{"formula": "trigonal SnSTe", "sg": "No. 156", "xc": "WC", "average DOS within approximately ±0.2 eV of the Fermi level [states/eV per atom]": 0.325}
{"formula": "Mg2Cd2ZnHgO6", "sg": "Cm", "xc": "DFT-PBEsol", "volume per atom [Å^3/atom]": 14}
{"formula": "hexagonal FeCo2(11-20) slab", "sg": "No. 187", "case": "film 3.7 angstroms in thickness", "xc": "DFT (LDA)", "magnetic moment [Bohr magnetons per atom]": 2.1}
{"formula": "rhombohedral PbSnSTe(11-20) slab", "sg": "No. 160", "case": "film 6.5 angstroms in thickness", "xc": "DFT-PBEsol", "ionization energy [eV]": 4.4}
{"formula": "monoclinic V2TaMoC4(010) slab", "sg": "No. 12", "case": "film 7.5 angstroms in thickness", "xc": "vdW-DF-cx", "average DOS within approximately ±0.2 eV of the Fermi level [states/eV per atom]": 0.584}
{"formula": "tetragonal La2Co2O3Se2", "sg": "No. 139", "xc": "HSEsol", "remark": "not the ground state", "magnetic moment [Bohr magnetons per atom]": 0.7}
{"formula": "B2 FeCo", "case": "Al dopant on a Fe site (Al_Fe), 1 in every 16 substituted", "xc": "DFT-PBEsol", "substitutional energy [eV]": -1.2}
{"formula": "rhombohedral ordered In0.4Ga0.4Al0.2P", "sg": "No. 160", "xc": "DFT-PBEsol", "transverse elastic wave velocity in the polycrystal [km s⁻¹]": 3.165, "Debye temperature from elastic constants [K]": 373.0}
{"formula": "Hf2Ru2AsP", "sg": "P-6", "case": "Pb substituting for As (next to 6 Hf and 3 Ru), 1 in 6", "xc": "DFT (LDA)", "average DOS within approximately ±0.4 eV of the Fermi level [states/eV per atom]": 0.495}
{"formula": "orthorhombic VMo4", "sg": "No. 69", "xc": "DFT-PBE", "unit-cell edge length a [Å]": 3.136, "lattice parameter b [Å]": 4.452, "c-axis length [Å]": 21.96, "ρ [g/cm³]": 9.418, "⟨dNN⟩ [Å]": 2.672, "smallest interatomic separation [Å]": 2.638}
{"formula": "rhombohedral ScZnInO4", "sg": "No. 160", "xc": "SevenNet-0 (machine-learned potential)", "elastic constant C44 [GPa]": 46.57, "Poisson's ratio from the Hill-averaged bulk and shear moduli": 0.351, "longitudinal wave velocity of the polycrystalline aggregate [km s⁻¹]": 6.340, "transverse elastic wave velocity in the polycrystal [km s⁻¹]": 3.036, "Debye temperature from elastic constants [K]": 431.5}
{"formula": "hexagonal AgCuGa2O4(11-20) slab", "sg": "No. 187", "case": "film 4.5 angstroms in thickness", "xc": "DFT-PBEsol", "ionization energy [eV]": 4.8}
{"formula": "tetragonal SrCu2Sb2", "sg": "No. 129", "xc": "DFT-PBE", "unit-cell edge length a [Å]": 4.587, "c-axis length [Å]": 10.87, "lab value": "a = 4.516, c = 10.901 Å (CaBe2Ge2-type tetragonal, 300 K, powder XRD)"}
{"formula": "trigonal Te", "sg": "No. 152", "case": "neutral lattice vacancy (V_Te), 27-site supercell, all Δμ = 0 relative to the elemental phases", "xc": "DFT-PBEsol", "remark": "doubtful", "energy of formation [eV]": 0.7, "lab value": "Te (P3121): vacancy formation energy 0.8 eV (single crystal, approximate, from quenched-in acceptor concentration attributed to vacancies, quenching)"}
{"formula": "monoclinic ordered KSn1.25Si1.75P3", "sg": "No. 6", "xc": "PET-OMAD-S (machine-learned potential)", "incompressibility [GPa]": 20}
{"formula": "Al3NPAs", "sg": "Imm2", "case": "(010) surface, 3.7 Å film", "xc": "DFT (r2SCAN)", "⟨dNN⟩ [Å]": 2.075, "vertical distance between the film's topmost and bottommost nuclei [Å]": 4.883, "smallest interatomic separation [Å]": 1.805}
{"formula": "monoclinic Sc5Ta5Ge6", "sg": "No. 6", "xc": "r2SCAN+SOC", "average DOS within approximately ±0.4 eV of the Fermi level [states/eV per atom]": 0.567}
{"formula": "cubic HgTe(110) slab", "sg": "No. 216", "case": "film 9.4 angstroms in thickness", "xc": "DFT-PBE", "γ_surf [J/m^2]": 0.1}
{"formula": "hcp Ru(10-10) slab", "case": "film 11.6 angstroms in thickness", "xc": "DFT-PBEsol", "average DOS within approximately ±0.2 eV of the Fermi level [states/eV per atom]": 1.115}
{"formula": "Cs2O6BrCl", "sg": "Cm", "case": "(010) surface, 6.4 Å film", "xc": "DFT-PBEsol", "γ_surf [J/m^2]": 0.2}
{"formula": "hexagonal TiCrP", "sg": "No. 189", "xc": "DFT (LDA)", "remark": "doubtful: it includes the strain energy of another functional's geometry", "heat of formation [eV/atom]": -1.1}
{"formula": "rhombohedral AgInSTe", "sg": "No. 160", "case": "neutral Ag-on-S antisite defect (Ag_S), 28 atoms per supercell", "xc": "DFT-PBEsol", "average DOS within approximately ±0.4 eV of the Fermi level [states/eV per atom]": 0.377}
{"formula": "Ni3Fe", "sg": "Pmmn", "xc": "DFT-PBE", "magnetic moment [Bohr magnetons per atom]": 1.2, "lab value": "Ni3Fe (Pm-3m): saturation moment per atom 1.183 μB (magnetic induction)"}
{"formula": "orthorhombic In2Te5", "sg": "No. 36", "case": "freestanding sheet, 1L", "xc": "DFT (LDA)", "heat of formation [eV/atom]": -0.1}
{"formula": "orthorhombic ordered In0.5Al0.25Ga0.25As0.25Sb0.75", "sg": "No. 38", "xc": "PBE+D3(BJ)", "heat of formation [eV/atom]": -0.1}
{"formula": "TaVTi2O8", "sg": "Immm", "xc": "DFT-PBEsol", "remark": "doubtful: it includes the strain energy of another functional's geometry", "heat of formation [eV/atom]": -2.9}
{"formula": "rhombohedral ordered Mg0.5Zn0.5Se", "sg": "No. 160", "xc": "DFT-PBE", "electron band mass [m_e]": 0.13}
{"formula": "L11 PtAg", "sg": "No. 166", "xc": "LAK", "average DOS within approximately ±0.4 eV of the Fermi level [states/eV per atom]": 0.375}
{"formula": "tetragonal BaAl4(100) slab", "sg": "No. 139", "case": "film 9.0 angstroms in thickness", "xc": "PBEsol+D3(BJ)", "remark": "doubtful: it includes the strain energy of another functional's geometry", "γ_surf [J/m^2]": 1.2}
{"formula": "rhombohedral InAlCTe(11-20) slab", "sg": "No. 160", "case": "film 7.7 angstroms in thickness", "xc": "DFT-PBE", "electron affinity [eV]": 3.9}
{"formula": "tetragonal ordered Ta0.75Nb0.25C", "sg": "No. 123", "case": "neutral Ta vacancy (V_Ta) (site 2 of 2), 32-site supercell, all Δμ = 0 relative to the elemental phases", "xc": "DFT-PBE", "energy of formation [eV]": 4.3}
{"formula": "rhombohedral CdMnSeTe(11-20) slab", "sg": "No. 160", "case": "film 4.4 angstroms in thickness", "xc": "DFT-PBEsol", "remark": "not the ground state", "γ_surf [J/m^2]": 0.3}